Computed values

HSE06 gives strontium orthogermanate (Sr₂GeO₄) (P2₁/m) (at 6 GPa) a calculated bandgap of 5.76 eV.

Experimentally, AgGaTe2 (I-42d) has a band gap of 1.31 eV (chalcopyrite, 300 K, direct). vdW-DF-C09 predicts that chalcopyrite silver gallium telluride has a calculated bandgap of 0.33 eV.

HISS+SOC predicts that the W-Cu compound W₂Cu (P3̄m1) has a calculated bandgap of 0.00 eV.

TPSSh predicts that CuAgIn₂Se₂Te₂ (P1) (+1.5% shear strain between [010] and [100]) has a calculated bandgap of 0.62 eV.

r2SCAN predicts that Cs3RbPd2Te4 (C2) (at 2 GPa) has a calculated bandgap of 0.94 eV.

B1WC gives KInO₂ (potassium indium oxide) (P6₃/mmc) a calculated bandgap of 3.55 eV.

PBEsol predicts that La3YO (Pm-3m) (at 0.5 GPa) has a calculated bandgap of 0.00 eV.

optB88-vdW predicts that TiTaMoAl (Cmm2) has a calculated bandgap of 0.00 eV.

RS-DDH gives CsK3SSe (R3m) a calculated bandgap of 4.01 eV.

N12 gives Mg₂CdZnO₄ (magnesium cadmium zinc oxide) (R3̄m) (at 10 GPa) a calculated bandgap of 2.31 eV.

DSH gives Ca₄Bi₂O (calcium bismuth oxide) (I4/mmm) (+1.5% shear strain between [100] and [001]) a calculated bandgap of 1.67 eV.

r²SCAN+SOC predicts that the La-Nb-Ru compound LaNb₂Ru₃ (P4/mmm) (+1.6% biaxial strain in the (100) plane) has a calculated bandgap of 0.00 eV.

OFR2 gives the Ta-Mo compound TaMo₅ (Cmmm) a calculated bandgap of 0.00 eV.

vdW-DF3-opt1 gives the W-Ru-Zn compound WRu₂Zn (Fm3̄m) (at 5 GPa) a calculated bandgap of 0.00 eV.

rev-vdW-DF2 gives the Ti-Cu compound Ti₃Cu₄ (I4/mmm) a calculated bandgap of 0.00 eV.

PBE0-1/3 predicts that Sn₃Si₂Ge (Imm2) (-1.5% biaxial strain in the (001) plane, other dimensions held) (remark: doubtful: the step to a band edge, which was taken from another method's bands, may not hold here) has a calculated bandgap of 1.86 eV.

CAM-B3LYP gives LiIrS₂ (lithium iridium sulfide) (R3̄m) a calculated bandgap of 5.06 eV.

Experimentally, Al0.2In0.8P (P63mc) has a band gap of 1.8 eV (nanostructure, 300 K, broad cathodoluminescence peak assigned to the shell). LC-ωPBE gives In4AlP5 (I-4m2) a calculated bandgap of 6.39 eV.

HSE06 gives marcasite iron(II) disulfide (-0.75% biaxial strain in the (001) plane) a calculated bandgap of 2.35 eV.

PBEsol gives Cu2InAlS4 (I-42m) (-4.5% uniaxial strain along [001]) a calculated bandgap of 0.50 eV.

HSE06 gives SnSi2 (I41/amd) (+1.6% biaxial strain in the (110) plane, other dimensions held) a calculated bandgap of 0.60 eV.

HSE06 gives Ag₂HgSnSeS₃ (Cm) a calculated bandgap of 0.83 eV.

SCAN0 gives NaCuHgSnSe₄ (I4̄) (-2.4% biaxial strain in the (110) plane) a calculated bandgap of 1.52 eV.

HSE06 gives Ga₄NAs₂P (I4̄2m) a calculated bandgap of 0.96 eV.

HSE06 gives VPd7 (I4/mmm) (+2% uniaxial strain along [110]) a calculated bandgap of 0.00 eV.

HSE03+SOC gives TiZr5N6 (P4/mmm) a calculated bandgap of 0.00 eV.

HSE06 gives AgTeF₆ (Fm3̄m) a calculated bandgap of 0.00 eV.

DD-r²SCANH predicts that ScWN₃ (scandium tungsten nitride) (R3c) has a calculated bandgap of 2.33 eV.

r2SCAN gives the Pd-Au compound Pd₃Au (Pmm2) a calculated bandgap of 0.00 eV.

DD-PBE0 predicts that calcium magnesium oxide (CaMgO₂) (P4/nmm) has a calculated bandgap of 5.59 eV.

HSE06 gives LaTaN2S (P4mm) a calculated bandgap of 1.61 eV.

B3LYP predicts that RbNaMgO₂ (rubidium sodium magnesium oxide) (C2/c) (+1.5% biaxial strain in the (001) plane) has a calculated bandgap of 4.40 eV.